Calculated properties

We ran r2SCAN meta-GGA on Cd₄S₂SeTe [#160] (+0.75% uniaxial strain parallel to [1-100]) and found that its computed energy gap is 0.3 eV. When Al₃B₂As₅ [#44] (cell parameters taken from Al₃B₂P₅) is calculated with TASK, the computed energy gap is 0.9 eV. We ran EV93 on Ba₃GeSe₅ [#140] and found that its computed energy gap is 1.3 eV. We ran DSH on davemaoite (CaSiO₃) [#221] (+2% uniaxial strain parallel to [001]) and found that its computed energy gap is 7.1 eV. When IrTeBr [#156] is calculated with rMGGAC, the computed energy gap is 1.7 eV. We ran r²SCAN+rVV10 on Co₂Ir₂Ni [#8] and found that its computed energy gap is 0.0 eV. When uzonite (As₄S₅) (4 GPa) is calculated with rVV10, the computed energy gap is 1.0 eV. When GaAl₃N₂As₂ [#156] is calculated with TM, the computed energy gap is 0.0 eV. When Ca2ZrMnO6 [Fm-3m] is calculated with HSE06 hybrid DFT (remark: not the ground state), the computed energy gap is 3.6 eV. We ran r2SCAN meta-GGA on RbAgZnSe₂ [#67] and found that its computed energy gap is 2.0 eV. When Mg2SeTe [P3m1] is calculated with LMBJ, the computed energy gap is 2.9 eV. We ran rVV10 on SnSi₂Ge₃ [#8] (+2% (001) biaxial strain) and found that its computed energy gap is 0.0 eV. We ran DD-r²SCANH on CsRbHgTe [#119] and found that its computed energy gap is 3.1 eV. We ran sX-LDA on wurtz-stannite MgCu₂SiS₄ (-3.6% (010) biaxial strain, out-of-plane dimension fixed) and found that its computed energy gap is 3.1 eV. As measured, unstrained MgCu2SiS4 (Pmn21) has a band gap of 3.2 eV (powder, UV/Vis/NIR diffuse reflectance). When Mg₂Pb₃S₃Se₂ [#166] is calculated with HISS, the computed energy gap is 1.2 eV. We ran vdW-DF-C09 on MoTaSe4 [P-6m2] (on the lattice of MoVSe4) and found that its computed energy gap is 0.0 eV. When CsCN [#59] is calculated with r²SCAN0, the computed energy gap is 7.5 eV. We ran r²SCAN+D3(BJ)-ATM on Al3GaS6 [P1] and found that its computed energy gap is 2.9 eV. We ran HSE06 hybrid DFT on Ag2HgSnSTe3 [Cm] (at 6 GPa) and found that its computed energy gap is 1.0 eV. When PbZnSe2 [R3m] is calculated with HSE06 hybrid DFT, the computed energy gap is 1.3 eV. When NiCu2Ag2 [Cm] is calculated with HSE06 hybrid DFT, the computed energy gap is 0.0 eV. When WNi₂ [#71] (+2% (001) biaxial strain) is calculated with OFR2, the computed energy gap is 0.0 eV. When Ge₃As₄ [#220] (cell parameters taken from Zr₃As₄) is calculated with DFT (PBEsol), the computed energy gap is 0.0 eV. We ran evGW@r²SCAN on ScInSe₂ [#194] (+2% (0001) biaxial strain, out-of-plane dimension fixed) and found that its computed energy gap is 0.8 eV. When NbWO₄ [#6] is calculated with HISS, the computed energy gap is 0.0 eV. We ran HSE06 hybrid DFT on Ba₂SrCaSe₄ [#10] (cell parameters taken from Ba₂SrCaTe₄) and found that its computed energy gap is 3.0 eV. When SrHfO3 [Cmcm] (+2% biaxial strain in the (001) plane) is calculated with HSE06 hybrid DFT, the computed energy gap is 5.6 eV. In experiments on unstrained SrHfO3 (cubic perovskite, Pm-3m), the band gap is 6.1 eV. When MoN [#194] is calculated with HSE12, the computed energy gap is 0.0 eV. In the lab, MoN (hexagonal, ordered, P63mc) shows a band gap of 0 eV (a metal, no gap). When Sc₂AlN₃ [#139] (+2.25% uniaxial strain parallel to [001]) is calculated with GW (G0W0@r²SCAN), the computed energy gap is 1.4 eV. When Ag₂Fe₂SeTe₃ [#5] is calculated with DFT (PBEsol) (remark: not the ground state), the computed energy gap is 0.0 eV. When Rb₂InLaS₄ [#10] is calculated with SCAN, the computed energy gap is 1.6 eV. We ran HSE06 hybrid DFT on LiNbO3-type MgTiO₃ (+2% uniaxial strain parallel to [11-20]) and found that its computed energy gap is 5.1 eV. When unstrained MgTiO3 (geikielite, R-3) is measured, the band gap is 3.7 eV.